crystal & space group & system & experiment & theory & result \\
\hline
KAgIn$_{2}$Te$_{4}$ (potassium silver indium telluride) & No. 82 & - & - & PBE & electron effective mass 0.10 m0 \\
CuInAsCl & No. 24 & (001) biaxial strain, ε = +1.2% & - & PET-MAD-S 1.6 (machine-learned potential) & atomic volume 24.6 A^3/atom \\
iridium(III) selenide (Ir$_{2}$Se$_{3}$) & No. 60 & (001) biaxial strain, ε = +3% & - & SevenNet-0 (machine-learned potential) & E$_{strain}$ 14.71 meV/atom; average of the two in-plane principal stresses (tension taken as positive) 4.276 GPa \\
C7Si5 & Cm & - & - & r2SCAN & D$_{calc}$ 3.185 g/cc; mean nearest-neighbour (NN) spacing 1.730 Å; lattice parameter a 13.14 Å; b-axis lattice constant 2.893 Å; unit-cell edge length c 6.305 Å; cell angle beta (conventional cell) 102.4 deg \\
Ta2V3CN4 & P3m1 & +1.2% biaxial strain in the (10-10) plane & - & PBE & atomic volume 9.9 A^3/atom \\
ZnCdAl$_{4}$Se$_{8}$ (zinc cadmium aluminum selenide) & No. 5 & - & - & HSE06@PBE & calculated E$_{gap}$ 3.05 eV \\
CdIn2Te4 & C2 & - & CdIn2Te4 (I-4): volume 34.10 Å³/atom (diffraction) & r2SCAN & atomic volume 36.4 A^3/atom \\
HfMoN$_{2}$ (hafnium molybdenum nitride) & No. 164 & (0001) biaxial strain, ε = +1.5% & - & PET-OMat-S (machine-learned potential) & atomic volume 11.2 A^3/atom \\
Ti3PtSi4 & Pm & -1% biaxial strain in the (001) plane & - & revTPSS & DOS near E$_{F}$ (about ±0.2 eV) 0.600 states/eV per atom \\
Mg$_{2}$Zn$_{3}$O$_{5}$ (magnesium zinc oxide) & No. 12 & sheared by +3% between the [010] and [100] axes & - & rigid-ion Morse (force field) & E$_{strain}$ 3.004 meV/atom; stress in shear 3.473 GPa \\
MgEr intermetallic & No. 221 & - & - & LDA (VWN) & calculated E$_{gap}$ 0.00 eV \\
Ruddlesden-Popper Sr2ZrO4 & I4/mmm & +0.5% uniaxial strain along [110] & - & SevenNet-l3i5 (machine-learned potential) & E$_{strain}$ 0.178 meV/atom; uniaxial stress (tension positive) 0.712 GPa \\
In2GaAlO6 & Cm & - & - & B3LYP & calculated min. direct gap 3.526 eV \\
Hf$_{2}$Au intermetallic & No. 139 & - & volume 20.19 Å³/atom (diffraction) & PBE & atomic volume 20.5 A^3/atom \\
YFe$_{3}$ intermetallic & No. 166 & (0001) biaxial strain, ε = -0.8% & - & PBE & atomic volume 15.0 A^3/atom \\
Ta$_{3}$SbO$_{10}$ & No. 6 & +1.6% uniaxial deformation along [100] & - & HSE06@PBE & calculated E$_{gap}$ 3.55 eV \\
delta′-niobium nitride & No. 194 & - & a = 2.968, c = 5.535 Å (δ (NbN II), hexagonal, X-ray powder diffraction); NbN (fcc, Fm-3m): density 8.4 g/cm³ (298 K) & PBE & lattice parameter a 2.984 Å; unit-cell edge length c 5.567 Å; D$_{calc}$ 8.273 g/cc; mean nearest-neighbour (NN) spacing 2.215 Å \\
AuInCl4 & C2/m & - & - & HSE06 & calculated E$_{gap}$ 2.16 eV \\
TiSn$_{3}$S$_{2}$Se$_{6}$ & No. 156 & pressure: 3 GPa & - & PBE+D3(BJ) & volume strain ε$_{V}$ -6.893 % \\
YScGa$_{4}$N$_{6}$ (yttrium scandium gallium nitride) & No. 8 & - & - & PBE+SOC & calculated min. direct gap 2.734 eV \\
K2Zn3P2Cl2 & Ima2 & - & - & PBE & atomic volume 28.0 A^3/atom \\
MgCu$_{6}$Zn intermetallic & No. 123 & - & - & PBEsol & atomic volume 12.3 A^3/atom \\
InSc$_{3}$Al$_{2}$N$_{6}$ (indium scandium aluminum nitride) & No. 156 & - & - & PBE & calculated E$_{gap}$ 1.71 eV \\
MgCr$_{2}$Se$_{4}$ (magnesium chromium selenide) & No. 227 & pressure: 5 GPa & - & PBE & atomic volume 20.8 A^3/atom \\